HSE06+D3(BJ) run on C22H19NOSe (P1), at 2 GPa (remark: doubtful: the cell isn't fully relaxed) finished: average volume per atom = 8.9 Å3/atom; vs measured: C22H19NOSe (P1) at ambient pressure: volume 10.32 Å³/atom (100 K, diffraction)
PET-OMat-S+D3(BJ) (machine-learned potential) run on Sc2S2Se (R-3m) finished: average volume per atom = 21.7 Å3/atom
HSE run on cadmium hafnate (R-3) finished: average volume per atom = 13.1 Å3/atom
CHGNet 0.3.0 (machine-learned potential) run on CoNiFeCu intermetallic (Pmm2) finished: average volume per atom = 11.3 Å3/atom
r²SCAN run on Y4BiSb3 (Cmmm), at 2 GPa finished: average volume per atom = 29.4 Å3/atom
HSE03 run on Ta5Rh intermetallic (Cmmm), +1% uniaxial strain along [100] finished: average volume per atom = 17.2 Å3/atom
GGA-PBEsol run on lanthanum hafnium nitride LaHf5N4 (C2/m) finished: average volume per atom = 14.9 Å3/atom
SevenNet-0 (machine-learned potential) run on Hf2RuGe (P21/m) finished: average volume per atom = 18.4 Å3/atom
HSE run on TiAlMo5 (Fmm2) finished: average volume per atom = 15.4 Å3/atom
HSEsol run on TiNiGe half-Heusler, +1.6% uniaxial strain along [111] finished: average volume per atom = 14.4 Å3/atom
GGA-PBEsol run on Au2InBi (P4/mmm), -1.5% uniaxial strain along [100] finished: average volume per atom = 23.8 Å3/atom
GGA-PBEsol run on RuCuC5N6O (I4mm) finished: average volume per atom = 20.8 Å3/atom
SCAN run on TiCoPtAl intermetallic (F-43m) finished: average volume per atom = 13.7 Å3/atom
r²SCAN run on ZrPtAl intermetallic (P-62m) (remark: doubtful: it relaxed to a cell whose proportions differ from the given one's by over 8%) finished: average volume per atom = 17.7 Å3/atom
LDA run on cesium copper selenide CsCuSe (P63/mmc) finished: average volume per atom = 26.0 Å3/atom
AM05 run on NiSi2P3 (Cc) finished: average volume per atom = 17.1 Å3/atom
GGA-PBEsol run on HfZrTi2Cu4Si8 (I4mm) finished: average volume per atom = 14.2 Å3/atom
GGA-PBEsol run on Sr3Cu2Fe2O5S2 (I4/mmm), -1% biaxial strain in the (001) plane finished: average volume per atom = 13.6 Å3/atom
HSE06+D3 run on SbAlCl6 (C2/m) finished: average volume per atom = 32.2 Å3/atom
HSE run on Cu3IrIn8 intermetallic (Pm-3m), at 4.5 GPa finished: average volume per atom = 20.2 Å3/atom
GGA-PBEsol run on lithium nickel sulfide LiNiS2 (C2/m), at 6 GPa finished: average volume per atom = 13.1 Å3/atom
r²SCAN+rVV10 run on SnGeSe3 (P-31m) finished: average volume per atom = 25.9 Å3/atom
PET-MAD-S 1.6 (machine-learned potential) run on orthorhombic SrCuO2 finished: average volume per atom = 14.2 Å3/atom
r²SCAN+rVV10 run on Ge3Sc2Se3Te3 (R3m), at 4 GPa finished: average volume per atom = 23.9 Å3/atom
GGA-PBEsol run on BaMg6Cu2Au2 intermetallic (Amm2) finished: average volume per atom = 20.7 Å3/atom
GGA-PBEsol run on strontium trisulfide (Aea2) finished: average volume per atom = 23.9 Å3/atom
SevenNet-l3i5 (machine-learned potential) run on ruthenium zirconium nitride RuZr5N5 (C2/m), +1.5% uniaxial strain along [100] finished: average volume per atom = 13.1 Å3/atom
rVV10 run on C18H8O4 (P21/c) finished: average volume per atom = 9.8 Å3/atom
PET-OMAD-S (machine-learned potential) run on Cs6RbKCu4P4 (Cm) finished: average volume per atom = 30.3 Å3/atom
GGA-PBEsol run on CdAl2O4 (P21/m), -1% biaxial strain in the (001) plane finished: average volume per atom = 10.1 Å3/atom
GGA-PBEsol run on W3N (P6322), at 3 GPa finished: average volume per atom = 13.0 Å3/atom
LDA run on A15 Ti3Ir (Pm-3n), -1% uniaxial strain along [001] finished: average volume per atom = 14.8 Å3/atom; vs measured: unstrained Ti3Ir (Pm-3n): volume 15.71 Å³/atom (diffraction)